First-principles data

ordered In0.5Al0.5N (#160), at a pressure of 6 GPa
functional: PBEsol
change in volume: -3.401 %

NaO (#71), (010) in-plane biaxial strain of -2.4%
functional: PBE
remark: without LO-TO splitting
highest zone-center phonon frequency: 831 cm-1
observed: unstrained NaO (P-62m): highest zone-centre phonon 793 cm⁻¹ (powder, Raman spectroscopy)

Hf3ZrNb2N6 (#156), (0001)-plane biaxial strain: +2.4%, cell clamped out of plane
functional: r2SCAN
mean distance to the nearest neighbour: 2.261 Å
shortest distance from Hf to its first shell of neighbours: 2.227 Å
longest distance from Hf to its first shell of neighbours: 2.318 Å

ordered Ge0.25Si0.75 (#156), (10-10) in-plane biaxial strain of -1%
functional: GFN1-xTB (tight binding)
volume: 22 Å³/atom

Bi2Os2O7 pyrochlore, (001) in-plane biaxial strain of -0.75%
functional: SevenNet-l3i5 (machine-learned potential)
volume: 13 Å³/atom

PbSiP2 (#156)
functional: PET-MAD-S 1.6 (machine-learned potential)
formation energy: 0.0 eV/atom

ordered Cd0.5Zn0.5S (#156), P3m1 ordering, 12% unlike pairs
functional: PBEsol
energy relative to the P3m1 order with 25% unlike pairs: -0.095 meV/atom

PtCoSi (#156)
functional: MACE-MPA-0 (machine-learned potential)
remark: without LO-TO splitting
highest zone-center phonon frequency: 375 cm-1

Hf3ZrN4 (C2/m), +2% uniaxial strain along [001], other dimensions held
functional: PET-OMat-S (machine-learned potential)
energy relative to the unstrained cell: 5.669 meV/atom
uniaxial stress, positive in tension: 7.548 GPa

Sb2S3, two-dimensional crystal, -1% in-plane biaxial strain
functional: HSE06
ionization energy: 6.6 eV

MnO2 (#227)
functional: PBEsol
net magnetic moment: 1.0 μB/atom

NaGdGa6 (P4/mmm), -4.5% biaxial strain in the (110) plane
functional: CHGNet 0.3.0 (machine-learned potential)
volume: 19 Å³/atom

ordered Ga0.5Al0.5P (#156)
functional: PBE
shear modulus (Hill average): 47.96 GPa
Young's modulus (Hill average): 119.8 GPa
elastic constant C11: 150.1 GPa
elastic constant C12: 51.31 GPa
elastic constant C13: 35.57 GPa

ordered Ta0.2Nb0.8P (#12)
functional: revPBE
calculated band gap: 0.0 eV

gamma-TiAl (#123)
functional: LDA
volume: 15 Å³/atom

BaAl2HfO6 (P4/mmm)
functional: PBEsol
density: 7.485 g/cm³
mean distance to the nearest neighbour: 1.990 Å
lattice constant a: 3.730 Å
lattice constant c: 7.427 Å
mean distance from the Hf site to its 12 nearest neighbours: 2.503 Å

ordered Ge0.75Si0.25 (#156), -1.5% [0001] uniaxial strain
functional: PBEsol
volume: 22 Å³/atom

Hf4ZrW3C8 (Cm), +2.4% biaxial strain in the (001) plane, other dimensions held
functional: PBEsol
density of states within about 0.4 eV of the Fermi level: 0.271 states/eV per atom
mean in-plane stress, positive in tension: 15.55 GPa

Li3VS4 (P-43m)
functional: r2SCAN
volume: 26 Å³/atom

PbSi5N8 (R-3m)
functional: GFN1-xTB (tight binding)
volume: 10 Å³/atom

ordered AlAs0.5Sb0.5 (#156), (0001)-plane biaxial strain: -3%, cell clamped out of plane
functional: PBEsol
energy relative to the unstrained cell: 23.40 meV/atom
mean in-plane stress, positive in tension: -5.060 GPa

Zr3Ag (Pm-3m)
functional: AM05
volume: 21 Å³/atom
observed: Zr3Ag (P4/mmm): volume 20.78 Å³/atom (diffraction)

B1 SiC, (001) in-plane biaxial strain of +3%
functional: WC
density of states within about 0.2 eV of the Fermi level: 0.152 states/eV per atom
mean Fermi velocity: 5.347 10⁵ m/s

Sr3Hf2SnO9 (P4/mmm)
functional: r2SCAN
calculated band gap: 3.8 eV